First-principles data

HAlO2 (space group Cmc21), +1.6% biaxial strain in the (010) plane, other dimensions held by mBJ → electron effective mass 0.46 electron masses
hexagonal LaPtSb (space group P$\bar{6}$m2) by GGA-PBEsol → formation energy -1.2 eV per atom
tetragonal HfZrO$_{4}$ (HZO) (space group I4$_{1}$/a), +0.5% uniaxial strain along [001] by r²SCAN → electron effective mass 0.91 electron masses
orthorhombic LiNaO$_{6}$Ta$_{2}$ (space group Cmmm) by rSCAN → volume 12 Å³ per atom
CdHgZnSe3 (space group P3m1) by PBE+D3(BJ) → formation energy -0.4 eV per atom
tetragonal N$_{3}$Sc$_{2}$Y (space group I4/mmm) by r²SCAN → volume 13 Å³ per atom
tetragonal CoMnNi$_{6}$ (space group P4/mmm), +0.8% biaxial strain in the (001) plane by AM05 → magnetic moment 1.1 μB per atom
tetragonal BaO$_{6}$SnTi$_{2}$ (space group P4/mmm) by r²SCAN → volume 12 Å³ per atom
cubic PdSe$_{2}$ (palladium diselenide) (space group Pa$\bar{3}$) by rVV10 → volume 21 Å³ per atom; vs observed: PdSe2 (Pbca): volume = 21.20 Å³/atom (diffraction)
Cu2OS (space group P-6m2), at 10 GPa by AM05 → density of states within about 0.2 eV of the Fermi level 0.728 states/eV per atom, mean Fermi velocity 2.791 10⁵ m/s
tetragonal AgCuIn$_{2}$S$_{2}$Se$_{2}$ (space group P$\bar{4}$), -0.8% biaxial strain in the (100) plane by PET-MAD-S 1.6 (machine-learned potential) → volume 24 Å³ per atom
rhombohedral BBrN$_{2}$Sr$_{2}$ (space group R$\bar{3}$m) by PET-OMAD-S (machine-learned potential) → formation energy -1.5 eV per atom